Calculations on Sr3AuN [Pm-3m] with PBEsol yield a volume per atom of 26.7 Å^3/atom. With SG4, we obtain for Zn5SSe3Te [Imm2] a volume per atom of 22.7 Å^3/atom. With r2SCAN+D3(BJ), we obtain for beta-InSe (-1% uniaxial strain along [11-20]) a volume per atom of 29.5 Å^3/atom. With r²SCAN, we obtain for Sc4PN3 [Pm-3m] a volume per atom of 13.3 Å^3/atom. Calculations on LaY3TeSe3At4 [Cm] with r2SCAN+D3(BJ) yield a volume per atom of 37.4 Å^3/atom. With r²SCAN, we obtain for CuAl4GaO8 [R3m] a volume per atom of 9.4 Å^3/atom. Calculations on MgZn5GeO8 [Immm] with MACE-MPA-0 (machine-learned potential) yield a volume per atom of 10.7 Å^3/atom. With r²SCAN, we obtain for YScIn2N4 [I4/mmm] (at 8 GPa) a volume per atom of 12.4 Å^3/atom. Calculations on Ni5PtB6 [Cm] with PBEsol yield a volume per atom of 9.1 Å^3/atom. Calculations on Hf5S2Se6Te2 [P3m1] with r2SCAN+rVV10 yield a volume per atom of 25.7 Å^3/atom. With r²SCAN, we obtain for In3SbTe2 [Immm] (at 0.5 GPa) a volume per atom of 29.1 Å^3/atom. With r²SCAN, we obtain for In2AlP2As [I-4m2] a volume per atom of 24.6 Å^3/atom. Calculations on Zn3CdSSe2Te [Cm] with PBEsol yield a volume per atom of 24.2 Å^3/atom. With PET-OMAD-S (machine-learned potential), we obtain for TaNbCu3Al3 [P4mm] a volume per atom of 14.5 Å^3/atom. When MgAu2F8 (P21/c) is measured, the volume is 14.02 Å³/atom (diffraction). With rVV10, we obtain for MgAu2F8 [C2/m] a volume per atom of 14.1 Å^3/atom. With PBEsol, we obtain for WFe2Ni [P4/mmm] (at 5 GPa) a volume per atom of 11.1 Å^3/atom. Calculations on Pb2Sn2SSe3 [Pmm2] (-1.5% uniaxial strain along [010]) with WC yield a volume per atom of 26.9 Å^3/atom. With LDA, we obtain for CaZnTe2 [P-31m] a volume per atom of 26.4 Å^3/atom. With r²SCAN, we obtain for MgHgS2 [R3m] (at 3 GPa) a volume per atom of 23.2 Å^3/atom. Calculations on NaBrF2 [P63/mmc] with r2SCAN+D3(BJ) yield a volume per atom of 17.7 Å^3/atom. Calculations on Ga5PN3Sb [Imm2] with r²SCAN yield a volume per atom of 15.8 Å^3/atom. Calculations on Y2In2S [R-3m] with r²SCAN yield a volume per atom of 26.6 Å^3/atom. Calculations on Cr3Mo2WB6 [C2] with HISS yield a volume per atom of 9.1 Å^3/atom. With r2SCAN+SOC, we obtain for BaCa2Zn [P4/mmm] a volume per atom of 37.5 Å^3/atom.